Computed values

compound & symmetry & system & method & remark & result & observed \\
\hline
Zr4N & Pm-3m & - & PET-OMat-S (machine-learned potential) & - & longitudinal speed of sound in a polycrystal 5.561 km/s; transverse speed of sound in a polycrystal 2.937 km/s; elastic Debye temperature 366.4 K & - \\
A15 V3Ir & Pm-3n & - & rMS-RPBEl & - & volume 13.4 Å³ per atom & volume 13.70 Å³/atom (diffraction) \\
Fr2MnI6 & Fm-3m & - & HSE & - & mean electron effective mass 0.39 electron masses & - \\
B2NP & P3m1 & +2% biaxial strain parallel to (10-10) & r²SCAN & - & energy relative to the unstrained cell 12.18 meV/atom; mean in-plane stress, positive in tension 11.01 GPa & - \\
CaMgS2 & Cmcm & - & r²SCAN & - & lowest optical phonon at the zone centre (negative if imaginary) -36.52 cm⁻¹ & - \\
La3In2Ge & P-3m1 & - & DFT-LDA & - & density of states within about 0.2 eV of the Fermi level 0.507 states/eV per atom & - \\
Sc2AgSn & Fm-3m & - & r²SCAN & - & formation energy -0.50 eV per atom & - \\
TaNb2MoP4 & Pmm2 & - & PBEsol+DMFT & - & largest lasting moment of a d shell in the paramagnet 0.039 μB; largest instantaneous moment of a d shell 1.733 μB; mass enhancement of the quasiparticles 1.075 & - \\
W8Hg & I4/mmm & - & GGA-PBEsol & without LO-TO splitting & highest zone-center phonon frequency 210 cm⁻¹ & - \\
Al2STe2 & Imm2 & - & HSE & - & formation energy -0.74 eV per atom & - \\
CsNa2LaI6 & R3 & - & r²SCAN & - & volume 45.7 Å³ per atom & - \\
Ba2MnZn2As2O2 & I4/mmm & +0.5% biaxial strain in the (001) plane & TM & - & density of states within about 0.2 eV of the Fermi level 0.117 states/eV per atom; spin polarisation near the Fermi level -20.69 %; largest spin moment on one atom 4.275 μB & - \\
Ti2V3Cu & R-3m & - & MACE-MPA-0 (machine-learned potential) & - & shear modulus (Hill average) 47.71 GPa; Young's modulus (Hill average) 127.5 GPa; elastic constant C11 182.0 GPa; elastic constant C12 113.4 GPa; elastic constant C13 88.31 GPa; elastic constant C33 220.8 GPa & - \\
CaAuAg & Imm2 & - & LAK & doubtful: it includes the strain energy of another functional's geometry & formation energy -0.49 eV per atom & - \\
B5N3AsP & Amm2 & - & GGA-PBEsol & - & volume 10.3 Å³ per atom & - \\
Ta2MoN3 & R32 & - & r2SCAN+SOC & - & volume 10.5 Å³ per atom & - \\
WGe2 (tungsten digermanide) & I4/mmm & uniaxial ε_[110] = +1%, ε⊥ = 0 & GGA-PBEsol & - & density of states within about 0.2 eV of the Fermi level 0.285 states/eV per atom; mean Fermi velocity 4.508 10⁵ m/s; energy relative to the unstrained cell 1.916 meV/atom; uniaxial stress, positive in tension 4.062 GPa & - \\
ordered Cd0.8Mg0.2S & I-4m2 & - & GGA-PBEsol & - & formation energy -0.80 eV per atom & - \\
SrHfCoAs2 & I-4m2 & - & GGA-PBEsol & - & formation energy -0.79 eV per atom & - \\
Ca3SeC3 & P-6m2 & -1.5% uniaxial strain along [0001] & B3LYP & without LO-TO splitting & highest zone-center phonon frequency 1746 cm⁻¹ & - \\
ordered Mg0.5Zn0.5Se0.25Te0.75 & P-4m2 & under +1.5% shear between [100] and [001] & OFR2 & - & energy relative to the unstrained cell 0.392 meV/atom; shear stress 0.312 GPa & - \\
Sr2SbSnBi & P21/m & - & GGA-PBEsol & - & volume 35.9 Å³ per atom & - \\
ordered CsSnBr2.5Cl0.5 & Pmc2_1 & - & r²SCAN & - & density 4.243 g/cm³; mean distance to the nearest neighbour 3.008 Å; lattice constant a 4.457 Å; lattice constant b 17.00 Å; lattice constant c 9.693 Å; mean distance from Br to its nearest neighbour 2.882 Å & - \\
Sr2CuZn & R3m & on the lattice of Ba2CuZn & HSE06+D3(BJ) & - & density of states within about 0.2 eV of the Fermi level 0.573 states/eV per atom; mean Fermi velocity 5.563 10⁵ m/s & - \\
PtNi3 & R-3m & - & r²SCAN & - & volume 11.9 Å³ per atom & - \\
TiCoSi & P4/nmm & under 10 GPa & DFT-LDA & - & lowest optical phonon at the zone centre (negative if imaginary) 180.7 cm⁻¹ & - \\
ordered LiIn0.5Ga0.5Se2 & I-4 & uniaxially strained by +1% along [001] & r²SCAN & without LO-TO splitting & highest zone-center phonon frequency 353 cm⁻¹ & - \\
NbLiCu4 & F-43m & - & optB86b-vdW & - & formation energy 0.14 eV per atom & - \\
ordered AlP0.25As0.5Sb0.25 & P-42m & - & GGA-PBEsol & - & transverse speed of sound in a polycrystal 3.225 km/s; elastic Debye temperature 372.2 K & - \\
wurtzite zinc(II) oxide & P6_3mc & under +4.5% shear between [0001] and [11-20] & HSE & - & calculated smallest direct gap 2.463 eV & unstrained ZnO (P63mc): band gap 3.2 eV (300 K) \\
ScTaAu8 & P4/m & - & HSE & - & calculated band gap 0.00 eV & - \\
MgZrPd2 & P4/mmm & - & v2-sregTM & - & density of states within about 0.2 eV of the Fermi level 0.747 states/eV per atom; mean Fermi velocity 4.031 10⁵ m/s & - \\